Computed values

According to Stillinger-Weber (force field), Hg6S5Se (P3m1) (remark: without LO-TO splitting) has an ω_max(Γ) of 347 cm⁻¹. Experimentally, unstrained LuCuSi (P63/mmc) has a volume of 17.33 Å³/atom (diffraction). According to DFT (LDA), LuCuSi (P63mc) ((0001)-plane biaxial strain: +1%) has a volume of 16.3 A^3/atom. In experiments on unstrained NaGaO2 (Pna21), the volume is 13.12 Å³/atom (diffraction). According to DFT-HSE06, NaGaO2 (R-3m) ((0001)-plane biaxial strain: +1%) has a volume of 10.4 A^3/atom. According to HISS+SOC, Ga3AlAsSb3 (Pmm2) has a volume of 26.9 A^3/atom. At the r²SCAN+D3(BJ) level, InSnTe3 (P-31m) shows a lowest ω_opt(Γ) (< 0 if imaginary) of 36.11 cm⁻¹. At the DFT-PBEsol level, AlVO4 (F-43m) shows a volume of 21.0 A^3/atom. According to DFT-r2SCAN, Be2SeTe (I-42d) ((100)-plane biaxial strain: +0.75%) has a c-axis lattice parameter of 10.89 Å, a calculated density of 4.666 g/cc, an avg. NN distance rNN of 2.309 Å, a minimum first-shell distance around Te of 2.439 Å, a distance from Te to its farthest first-shell neighbor of 2.441 Å and a strain component in the direction normal to (100) of -0.580 %. According to DFT-PBEsol, LuRuIrGa2 (I-4m2) has a K0 of 145 GPa.